DFT results

cesium thallium chloride (Cs2TlCl5) (space group I4mm), neutral vacant chlorine site (1-fold site), 32 atoms/cell | DSH (remark: doubtful) | theoretical maximum bandgap in the neighbourhood of the Fermi energy 2.939 eV
KLi6TaO6 (space group R-3m) | r2SCANh | theoretical maximum bandgap in the neighbourhood of the Fermi energy 5.907 eV | theoretical energy separation between the highest filled and lowest empty states 5.907 eV
Rb2Sb2Al2O7 (space group P-3m1), substitutional fluorine on the oxygen site (5-fold site), 1-in-14 replacement | PBE0 (remark: doubtful) | theoretical maximum bandgap in the neighbourhood of the Fermi energy 2.247 eV
RbMgBiCl6 (space group P312), neutral Cl vacancy, 27-atom cell | LDA | theoretical maximum bandgap in the neighbourhood of the Fermi energy 2.254 eV | theoretical energy separation between the highest filled and lowest empty states 0.534 eV
Pb2CdSe2Te (space group P-3m1), neutral vacant lead site, 24 atoms/cell | HSE06 | theoretical maximum bandgap in the neighbourhood of the Fermi energy 1.109 eV | theoretical energy separation between the highest filled and lowest empty states 0.125 eV
copper mercury oxide (Cu2HgO4) (space group I4_1/amd), neutral hydrogen in an interstitial position, 28 atoms/cell | rev-vdW-DF2 | theoretical maximum bandgap in the neighbourhood of the Fermi energy 0.367 eV | theoretical energy separation between the highest filled and lowest empty states 0.000 eV
3R-LaCuO2, substitutional europium on the lanthanum site, x_Eu = 25% | HISS (remark: doubtful) | theoretical maximum bandgap in the neighbourhood of the Fermi energy 3.571 eV
magnesium yttrium hafnium oxide (MgY2HfO6) (space group P2_1/c), substitutional fluorine on the oxygen site (site 3 of 3), 1-in-24 replacement | PBEsol | theoretical maximum bandgap in the neighbourhood of the Fermi energy 4.647 eV | theoretical energy separation between the highest filled and lowest empty states 0.000 eV
Ga5AlP5Sb (space group Pmm2) | PBEsol | theoretical maximum bandgap in the neighbourhood of the Fermi energy 0.730 eV | theoretical energy separation between the highest filled and lowest empty states 0.730 eV
sillimanite (Al2SiO5), substitutional tellurium on the aluminum site (4-fold site), 1-in-16 replacement | HISS (remark: doubtful: the cell isn't fully relaxed) | theoretical maximum bandgap in the neighbourhood of the Fermi energy 2.726 eV | theoretical energy separation between the highest filled and lowest empty states 2.578 eV | total spin magnetic moment of the cell 1 μ_B | largest atomic spin magnetic moment 0.174 μ_B [expt.: undoped Al2SiO5 (Pnma): band gap = 9.1 eV (single crystal, XPS valence edge plus core-level electron energy loss onset)]
hexagonal LaBr3 | r2SCAN | theoretical maximum bandgap in the neighbourhood of the Fermi energy 3.686 eV | theoretical energy separation between the highest filled and lowest empty states 3.686 eV [expt.: band gap = 5.3 eV]
Cu2CdSiS2Se2 (space group Fmm2), I substituting for Se, 1 in 8 | LDA | theoretical maximum bandgap in the neighbourhood of the Fermi energy 0.461 eV | theoretical energy separation between the highest filled and lowest empty states 0.000 eV
polar orthorhombic ZrO2, substitutional tin on the zirconium site, 1-in-8 replacement | HSE06 | theoretical maximum bandgap in the neighbourhood of the Fermi energy 5.471 eV | theoretical energy separation between the highest filled and lowest empty states 5.471 eV [expt.: undoped ZrO2 (phase not stated): band gap = 5.8 eV]
Ga7Te10 (space group R32), Mo substituting for Te (site 2 of 5), 1 in 20 | HSE06 | theoretical maximum bandgap in the neighbourhood of the Fermi energy 1.366 eV | theoretical energy separation between the highest filled and lowest empty states 1.366 eV | total spin magnetic moment of the cell 4 μ_B | largest atomic spin magnetic moment 3.303 μ_B
alpha-cristobalite SiO2 (space group P4_12_12) | HSE06 | theoretical maximum bandgap in the neighbourhood of the Fermi energy 7.506 eV | theoretical energy separation between the highest filled and lowest empty states 7.506 eV [expt.: SiO2 (amorphous, fused silica): band gap = 8.9 eV]
TlMo2O2Cl7 (space group P-1), neutral vacant oxygen site (site 1 of 2), 24 atoms/cell | WC | theoretical maximum bandgap in the neighbourhood of the Fermi energy 0.948 eV | theoretical energy separation between the highest filled and lowest empty states 0.122 eV
ferroelectric LiNbO3, substitutional germanium on the niobium site, 1-in-8 replacement | BLYP | theoretical maximum bandgap in the neighbourhood of the Fermi energy 3.210 eV | theoretical energy separation between the highest filled and lowest empty states 0.000 eV [expt.: undoped LiNbO3 (R3c): band gap = 3.95 eV (optical absorption)]
KLaTi2O6 (space group Imm2), P substituting for O (site 2 of 3), 1 in 24 | BEEF-vdW | theoretical maximum bandgap in the neighbourhood of the Fermi energy 0.842 eV | theoretical energy separation between the highest filled and lowest empty states 0.842 eV
yttrium thallium indium bromide (YTl2InBr6) (space group R3), substitutional lead on the indium site, 1-in-4 replacement | r2SCAN+rVV10 | theoretical maximum bandgap in the neighbourhood of the Fermi energy 1.185 eV | theoretical energy separation between the highest filled and lowest empty states 1.023 eV
double perovskite Ca2FeSbO6, substitutional manganese on the iron site, 1-in-4 replacement | HSE06 (remark: not the ground state) | theoretical maximum bandgap in the neighbourhood of the Fermi energy 2.439 eV | theoretical energy separation between the highest filled and lowest empty states 2.439 eV | total spin magnetic moment of the cell 19 μ_B | largest atomic spin magnetic moment 4.188 μ_B
yttrium scandium indium nitride (Y3Sc4InN8) (space group P-4m2), neutral vacant scandium site (site 1 of 3), 32 atoms/cell | TASK | theoretical maximum bandgap in the neighbourhood of the Fermi energy 1.321 eV | theoretical energy separation between the highest filled and lowest empty states 0.000 eV
ordered Mg0.75Zn0.25Se (space group P-43m), substitutional tellurium on the selenium site, 1-in-16 replacement | SCAN0 | theoretical maximum bandgap in the neighbourhood of the Fermi energy 3.986 eV | theoretical energy separation between the highest filled and lowest empty states 3.986 eV
TlCuTiTe3 (space group P-1) | HSE06 | theoretical maximum bandgap in the neighbourhood of the Fermi energy 0.547 eV | theoretical energy separation between the highest filled and lowest empty states 0.547 eV
Al24GeP15As4Sb4 (space group Cm) | LDA | theoretical maximum bandgap in the neighbourhood of the Fermi energy 0.538 eV | theoretical energy separation between the highest filled and lowest empty states 0.000 eV